Task: estimate the revPBE+D3(BJ) result for monoclinic CsH$_2$PO$_4$ (No. 11) (remark: doubtful).
Answer: directionally averaged hole effective mass (harmonic mean) 5.774 m_0

Task: estimate the LDA result for Nowotny–Juza LiZnAs.
Answer: mean atomic volume 16 A^3/atom

Q: What does r²SCAN+rVV10 give for Hf3 Nb2 O10 (No. 139) (ε$_{biax}$ = -1.2% in the (001) plane) (remark: doubtful: the average over energy may be far from the value at the Fermi level itself, and can even change the other way)?
A: The density of states N(E) averaged over approximately E$_F$ ± 0.4 eV is 0.545 states/eV per atom.

Q: What does PBEsol give for C1 Ge3 (No. 115) (remark: without LO-TO splitting)?
A: The maximum zone-center phonon frequency (no LO-TO splitting) is 551 cm-1.

Experiment gives Mg1 O3 Ti1 (R-3) a volume of 10.25 Å³/atom (diffraction).
Task: estimate the r2SCAN result for Mg1 O3 Ti1 (No. 8).
Answer: mean atomic volume 10 A^3/atom

Q: What does r2SCAN give for Cd1 Mg1 O6 Sn2 (No. 8) (uniaxial strain ∥ [100]: -3%, transverse dimensions constant) (remark: doubtful)?
A: The directionally averaged hole effective mass (harmonic mean) is 4.884 m_0.

Q: What does PBE+U give for B2 K2 Mn1 O6 (No. 166)?
A: The heat of formation is -2.3 eV/atom.

Task: estimate the PBEsol result for B8 Cr1 Mo1 (No. 12) (+0.8% uniaxial strain parallel to [010]).
Answer: density of states N(E) averaged over approximately E$_F$ ± 0.2 eV 0.107 states/eV per atom, strain-induced change in total energy 0.646 meV per atom and uniaxial stress σ (positive in tension) 3.569 GPa

Task: estimate the WC result for Co1 Cu1 Ti2 (No. 123) ([100], [001] shear strain component = +6.75%).
Answer: density of states N(E) averaged over approximately E$_F$ ± 0.2 eV 1.247 states/eV per atom and spin polarization ratio near the Fermi energy -1.11 %

Task: estimate the LDA result for Hf1 Pt1 S4 (No. 10) (-0.8% uniaxial strain parallel to [001]).
Answer: m$_e$* 0.43 m_0

Q: What does LDA+U give for Hf1 O4 Zr1 (No. 166)?
A: The calculated energy gap is 3.3 eV.

Q: What does LDA give for Ba2 Hf1 O6 Ru1 (No. 123) (remark: not the ground state)?
A: The density of states N(E) averaged over approximately E$_F$ ± 0.2 eV is 0.462 states/eV per atom, the spin polarization ratio near the Fermi energy is 6.21 % and the largest on-site spin moment is 0.260 μB.

Task: estimate the PBE result for Ag1 Cu1 Hg1 I4 (No. 16) (ε$_{biax}$ = +1.6% in the (100) plane) (remark: without LO-TO splitting).
Answer: maximum zone-center phonon frequency (no LO-TO splitting) 130 cm-1

Task: estimate the PBE result for C1 Ge1 Sn2 (No. 115) (at 2 GPa).
Answer: volume change -2.689 %

Q: What does PBEsol give for Nb1 O8 Ti3 (No. 12)?
A: The minimum distance from Nb to its nearest neighbors is 1.988 angstrom and the maximum distance from Nb to its first-shell neighbors is 2.001 angstrom.

Task: estimate the HSEsol result for O2 Rb1 Sc1 (No. 194) (-4.5% equibiaxial strain in (0001), other strain components zero).
Answer: calculated minimum vertical band gap 5.575 eV